DFT results

| crystal | symmetry | system | experiment | theory | remark | result |
|---|---|---|---|---|---|---|
| cubic niobium-three-tin | - | - | band gap 0 eV (A15, a metal, no gap) | r2SCAN+SOC | - | calculated band gap 0.00 eV |
| Ni3CdN | Pm-3m | +2% biaxial strain in the (001) plane | unstrained Ni3CdN (Pm-3m): volume 11.40 Å³/atom (diffraction) | GGA-PBEsol | - | volume 11.2 Å³ per atom |
| L12 YPt3 | - | -1% biaxial strain in the (001) plane | unstrained YPt3 (Pm-3m): volume 16.93 Å³/atom (diffraction) | PET-OMAD-S (machine-learned potential) | - | volume 16.6 Å³ per atom |
| tetragonal hafnium zirconium titanium nitride (HfZr2TiN4) | I-4m2 | - | - | GGA-PBEsol | - | enthalpy of formation -1.88 eV atom⁻¹ |
| trigonal Ni-Cu-Al compound NiCuAl | P3m1 | - | - | GGA-PBEsol | - | mean ρ0 × λ over crystal directions 8.729 10⁻¹⁶ Ω m²; (ρλ)_ab 9.082 10⁻¹⁶ Ω m²; ρλ along the c-axis 8.099 10⁻¹⁶ Ω m²; polycrystalline Poisson's ratio ν (Hill average) 0.328; aggregate compressional wave velocity VP 5.802 km/s; shear sound speed (polycrystalline) 2.933 km/s |
| tetragonal BaO2 | I4/mmm | at 7.5 GPa | - | PBE+D3(BJ) | - | calculated band gap 2.16 eV |
| tetragonal scandium aluminum nitride (ScAl2N3) | I-4m2 | -1% uniaxial strain along [110] | - | r²SCAN | - | calculated minimum direct band gap 2.930 eV |
| rhombohedral Ba2CuO2Cl | R-3m | +1.5% uniaxial strain along [0001] | - | PET-MAD-S 1.6 (machine-learned potential) | - | E_strain 0.774 meV per atom; σ (uniaxial, tension positive) 0.632 GPa |
| L12 LuPt3 | - | - | - | optB88-vdW | - | enthalpy of formation -1.09 eV atom⁻¹ |
| B2 RuGa | Pm-3m | - | - | DFT-LDA | without LO-TO splitting | highest Γ-point phonon frequency 227 cm^-1 |
| WC-type niobium(III) nitride | - | -1% uniaxial strain along [11-20] | - | GGA-PBE | - | average DOS within approximately ±0.2 eV of the Fermi level 0.113 states/eV per atom; E_strain 1.707 meV per atom; σ (uniaxial, tension positive) -5.098 GPa |
| α-germanium(II) telluride | - | at 3 GPa | GeTe (Fm-3m) at ambient pressure: volume 26.81 Å³/atom (diffraction) | PET-OMAD-S (machine-learned potential) | - | volume 24.4 Å³ per atom |
| antifluorite dilithium oxide | - | at 9 GPa | Li2O (Fm-3m) at ambient pressure: density 2013 kg/m³ (298 K); Li2O (cF12, Fm-3m) at ambient pressure: a = 4.63 Å | GGA-PBEsol | - | length of lattice vector a 4.451 Å; density 2.251 g cm⁻³; average nearest-neighbour interatomic distance 1.927 Å; smallest first-neighbour distance of lithium 1.927 Å; largest Li–ligand distance in the first coordination shell 1.927 Å; relative volume change -8.573 % |
| alpha-ditantalum carbide | P-3m1 | at 6 GPa | - | GGA-PBEsol | - | relative volume change -2.075 % |
| rutile tin(IV) oxide | - | started as Pnnm | volume 11.92 Å³/atom (diffraction) | TPSS | - | volume 12.4 Å³ per atom |
| rock-salt BaSe | Fm-3m | -1.5% uniaxial strain along [110] | unstrained BaSe (Fm-3m): highest zone-centre phonon 100 cm⁻¹ (infrared reflection TO mode) | GGA-PBEsol | without LO-TO splitting | highest Γ-point phonon frequency 112 cm^-1 |
| tetragonal LiPGeO4 | I-4 | - | - | WC | doubtful | harmonic mean of the directional hole effective masses 2.551 m0 |
| Zr2Ga | I4/mcm | - | - | GGA-PBEsol | - | phonon resistivity ρph perpendicular to c at T = 300 K 49.14 micro-ohm cm; phonon resistivity ρph parallel to c at T = 300 K 26.29 micro-ohm cm; electron-phonon coupling strength λ 0.524; electronic mean free path at T = 300 K 3.480 nm |
| zinc-blende ZnO | - | - | band gap 3.27 eV (zinc blende) | GW (G0W0@PBEsol) | - | calculated minimum direct band gap 1.906 eV |
| Rb2HgO2 | I4/mmm | on the lattice of Cs2HgO2 | - | GGA-PBEsol | doubtful | harmonic mean of the directional hole effective masses 2.853 m0 |
| trigonal Ba-Zn-Cd compound Ba3ZnCd2 | P-3m1 | - | - | GGA-PBEsol | - | incompressibility 24 GPa |
| tetragonal strontium zinc nitride (Sr2ZnN2) | I4/mmm | - | a = 3.857, c = 12.935 Å (diffraction) | GGA-PBEsol | - | length of lattice vector a 3.827 Å; lattice parameter c 12.71 Å; density 4.793 g cm⁻³; average nearest-neighbour interatomic distance 2.101 Å; mean Sr–neighbor distance (5 nearest neighbors) 2.674 Å |
| rhombohedral potassium yttrium telluride (KYTe2) | R-3m | - | - | r²SCAN | doubtful: it includes the strain energy of another functional's geometry | enthalpy of formation -1.67 eV atom⁻¹ |
| tetragonal Zr-Ag compound Zr2Ag | I4/mmm | +1.5% biaxial strain in the (001) plane | - | AM05 | - | average DOS within approximately ±0.2 eV of the Fermi level 0.578 states/eV per atom; average vF 4.133 10⁵ m/s; E_strain 2.081 meV per atom; half-trace of the in-plane stress tensor (compression negative) 1.268 GPa |
| TaW3 | Pm-3m | - | - | r²SCAN | - | lowest Γ-point phonon frequency excluding acoustic modes (imaginary reported as negative) 94.41 cm^-1 |
| tetragonal vanadium diantimonide (VSb2) | I4/mcm | on the lattice of TiSb2 | - | DFT-LDA | - | magnetic moment 0.00 μ_B/atom |
| C54 titanium disilicide | Fddd | - | resistivity 16.9 μΩ cm (295 K) | GGA-PBEsol | - | electron-phonon resistivity at 300 K 10.9 micro-ohm cm |
| trigonal titanium monoaluminide (TiAl) | P-3m1 | 4 + 4 superlattice | - | EAM (force field) | - | volume 17.6 Å³ per atom |
| rock-salt YS | Fm-3m | - | bulk modulus 96.95 GPa | PET-OMat-S (machine-learned potential) | - | incompressibility 92 GPa |
| hexagonal zirconium tantalum nitride (ZrTaN2) | P-6m2 | - | - | GGA-PBEsol | without LO-TO splitting | highest Γ-point phonon frequency 663 cm^-1 |
| wurtzite boron nitride | - | +2% biaxial strain in the (10-10) plane, other dimensions held | unstrained BN (hexagonal, P63/mmc): highest zone-centre phonon 1370 cm⁻¹ (Lorentz oscillator parameters from literature infrared data) | PET-OMat-S (machine-learned potential) | without LO-TO splitting | highest Γ-point phonon frequency 1082 cm^-1 |
| cubic dirubidium telluride | - | -3% uniaxial strain along [001], other dimensions held | - | r²SCAN | - | E_strain 3.077 meV per atom; σ (uniaxial, tension positive) -0.622 GPa |